Computed values

DD-r2SCANH run on GeSi3O8 in #47 finished: calculated smallest direct gap = 7.979 eV
DD-RSH-CAM run on MgZn3S3Se in #160 finished: calculated smallest direct gap = 3.870 eV
DD-RSH-CAM run on α-Li3BN2, external pressure of 15 GPa finished: calculated smallest direct gap = 6.329 eV
PBEsol+D3(BJ) run on AgGaP2Se5S in P1 finished: calculated smallest direct gap = 0.755 eV
hybrid DFT (HSE06) run on Li2TlGaTe4 in I-4, -1% uniaxial strain along [001] finished: calculated smallest direct gap = 1.746 eV
HSE06+D3(BJ) run on MgTe in #166, ε_biax = +1% in the (0001) plane finished: calculated smallest direct gap = 2.757 eV [experimental value: unstrained MgTe (F-43m): band gap = 3.5 eV (quoted in the Experimental column of Table 1)]
r2SCAN0 run on RbNa2H3 in #71, uniaxially strained by +1.5% along [001], zero transverse strain finished: calculated smallest direct gap = 5.107 eV, energy relative to the unstrained cell = 0.453 meV/atom, uniaxial stress, positive in tension = 0.521 GPa
DFT-LDA run on CsInCl2 in R-3m finished: calculated smallest direct gap = 2.776 eV
hybrid DFT (HSE06) run on Rb2HfBr4I2 in #12, under uniaxial strain of +1.2% in the [010] direction finished: calculated smallest direct gap = 3.828 eV
DD-RSH-CAM run on ScInN2 in R3m, -1.5% biaxial strain in the (0001) plane, other dimensions held finished: calculated smallest direct gap = 2.523 eV
M06-SX run on Be2SnSiP4 in #82, ε_biax = +3% in the (001) plane finished: calculated smallest direct gap = 1.923 eV
hybrid DFT (HSE06) run on Lu2CS in P63/mmc (remark: doubtful) finished: calculated smallest direct gap = 1.125 eV
evGW@r2SCAN run on AgHg2ScSe3S in #8, fixed AgHg2GaSe3S cell finished: calculated smallest direct gap = 1.941 eV
MN15 run on AcZn2VN4 in I-42m, +2% uniaxial strain along [001] finished: calculated smallest direct gap = 4.554 eV
HSEsol run on GeSi2 in I41/amd, +0.8% biaxial strain in the (001) plane finished: calculated smallest direct gap = 0.858 eV
hybrid DFT (HSE06) run on Ba2ZrSnO6 in #225, external pressure of 4.5 GPa finished: calculated smallest direct gap = 6.259 eV [experimental value: BaZr0.5Sn0.5O3 (alloy, Pm-3m) at ambient pressure: band gap = 4.2 eV (UV-vis diffuse reflectance at room temperature)]
DFT (PBEsol) run on Al2Si2O7 in #12 finished: calculated smallest direct gap = 5.407 eV
HISS run on rhombohedral Bi2Te3 in #166, under uniaxial strain of -1.2% in the [1-100] direction finished: calculated smallest direct gap = 1.003 eV [experimental value: unstrained Bi2Te3 (R-3m): smallest direct gap = 0.18 eV]
r2SCANh run on PbHg3TeSe3 in #8 finished: calculated smallest direct gap = 1.574 eV
hybrid DFT (HSE06) run on Ca3WO6 in #14, ε_biax = +2.4% in the (100) plane, all other strains zero finished: calculated smallest direct gap = 4.916 eV, energy relative to the unstrained cell = 13.39 meV/atom, mean in-plane stress, positive in tension = 6.551 GPa
hybrid DFT (HSE06) run on LaYV2O8 in #119, external pressure of 12 GPa finished: calculated smallest direct gap = 4.733 eV
DFT (PBEsol) run on B3P2Sb in P3m1 finished: calculated smallest direct gap = 1.573 eV
HSE03 run on Ga3Al2As4Sb in R3m finished: calculated smallest direct gap = 0.510 eV
HSEsol run on Al3As2Sb in #31 finished: calculated smallest direct gap = 1.267 eV